DFT results

Ca$_{3}$Lu$_{4}$O$_{9}$ (space group R32, #155) by HSE06 → calculated E$_{g}$^dir 5.087 eV
NaAgIn2S2Te2 (space group C2) by LDA → calculated E$_{g}$^dir 0.694 eV
CuPt-type In$_{0.5}$Ga$_{0.5}$P by HSE06 → calculated E$_{g}$^dir 1.516 eV [experiment: band gap 1.85 eV (CuPt-ordered, 298 K, ordered alloy, smallest gap observed)]
B$_{3}$P$_{2}$Sb (space group P3m1, #156), -0.75% biaxial strain in the (0001) plane by sX-LDA → calculated E$_{g}$^dir 1.985 eV
TiSi$_{2}$O$_{6}$ (space group P$\bar{3}$1m, #162) by HSE06 → calculated E$_{g}$^dir 4.173 eV
LaAlTa$_{2}$O$_{8}$ (space group Imm2, #44) by HSE06 → calculated E$_{g}$^dir 4.794 eV, m$_{h}$* (harmonic average over directions) 1.172 m_0, Hill shear modulus 51.51 GPa, aggregate Young's modulus Y (VRH) 139.4 GPa, Poisson's ratio (Voigt–Reuss–Hill average) 0.353, polycrystalline P-wave velocity 5.726 km s⁻¹
SrPbCu$_{2}$As$_{2}$ (space group P$\bar{3}$m1, #164) by HSE12 (remark: doubtful) → calculated E$_{g}$^dir 1.045 eV
Ba$_{2}$In$_{2}$O$_{5}$ (space group P2$_{1}$/c, #14), on the lattice of Ba2Bi2O5 by LDA → calculated E$_{g}$^dir 1.024 eV [experiment: Ba2In2O5 (Ima2): optical gap 2.94 eV (at an unstated temperature, by diffuse reflectance spectroscopy, on a polycrystal)]
SnSiGe2 (space group Pmm2), at 3 GPa by HSEsol → calculated E$_{g}$^dir 0.657 eV
RuIn$_{3}$ (space group P4$_{2}$/mnm, #136), -2.4% biaxial strain in the (110) plane by HSE06 → calculated E$_{g}$^dir 0.866 eV
TlBiCl$_{6}$ (space group P312, #149), on the lattice of InBiCl6 by MN12-SX → calculated E$_{g}$^dir 3.431 eV
SrCaYAgSe4 (space group P2/m), -0.8% biaxial strain in the (001) plane by PBE0 → calculated E$_{g}$^dir 2.888 eV